- Mg$_4$VN$_4$ (P$\bar{4}$3m, #215): PBEsol lattice constant a 4.777 Å, density 3.111 g/cm³, mean distance to the nearest neighbour 2.044 Å
- 2H-SiC, initial structure: wurtzite: LDA (remark: doubtful: it includes the strain energy of another functional's geometry) energy relative to the P3m1 structure -772.9 meV/atom
- HfZr2Ti3N6 (P3m1), +1% biaxial strain in the (11-20) plane: SevenNet-0 (machine-learned potential) energy relative to the unstrained cell 2.632 meV/atom, mean in-plane stress, positive in tension 3.849 GPa
- ordered In$_{0.5}$Al$_{0.5}$P$_{0.5}$As$_{0.5}$ (R3m, #160): LDA calculated smallest direct gap 0.633 eV
- Zn$_3$SeTe$_2$ (Imm2, #44): r2SCAN mean electron mass 0.12 electron masses
- TiIrSi$_4$ (R$\bar{3}$m, #166), in the unit cell of TiNiSi$_4$: PBE calculated band gap 0.00 eV
- LiLaTiO4 (P4/nmm): PBE volume 12.5 Å³ per atom [experiment: volume = 12.28 Å³/atom (diffraction)]
- orthorhombic Ag$_2$SO$_4$: PBE mean electron mass 0.48 electron masses
- ordered Ta$_{0.5}$Nb$_{0.5}$Al$_3$ (C2, #5): LDA density of states within about 0.4 eV of the Fermi level 0.166 states/eV per atom
- ordered Ga$_{1.5}$Al$_{0.5}$S$_3$ (Cm, #8): PBE+D3(BJ) mean electron mass 0.18 electron masses
- MoLi$_7$ (Fm$\bar{3}$m, #225): PET-OMat-S (machine-learned potential) shear modulus (Hill average) 8.84 GPa, Young's modulus (Hill average) 23.36 GPa, elastic constant C11 25.27 GPa, elastic constant C12 20.04 GPa, elastic constant C44 18.72 GPa, Poisson's ratio (Hill average) 0.321
- AgGaOS (P3m1, #156), at 7.5 GPa: PBE (remark: doubtful) mean Fermi velocity 3.063 10⁵ m/s
- bct In: LDA density of states within about 0.2 eV of the Fermi level 0.430 states/eV per atom, mean Fermi velocity 15.42 10⁵ m/s, elastic constant C11 57.80 GPa, elastic constant C12 43.67 GPa, elastic constant C13 47.53 GPa, elastic constant C33 52.95 GPa [experiment: C11 = 44.4 GPa (tetragonal, single crystal, 300 K, adiabatic), C12 = 40 GPa (single crystal), C13 = 40.5 GPa (single crystal, 293 K), C33 = 44.6 GPa (tetragonal, In type)]
- Y3MnRh5 (R-3): PBE volume 18.1 Å³ per atom
- Al$_2$NP (P3m1, #156), -3% (0001) biaxial strain: PBEsol calculated band gap 0.00 eV
- Mg$_4$TiN$_4$ (P$\bar{4}$3m, #215): PET-OMAD-S (machine-learned potential) shear modulus (Hill average) 75.39 GPa, Young's modulus (Hill average) 189.4 GPa, elastic constant C11 248.5 GPa, elastic constant C12 69.87 GPa, elastic constant C44 67.30 GPa, Poisson's ratio (Hill average) 0.256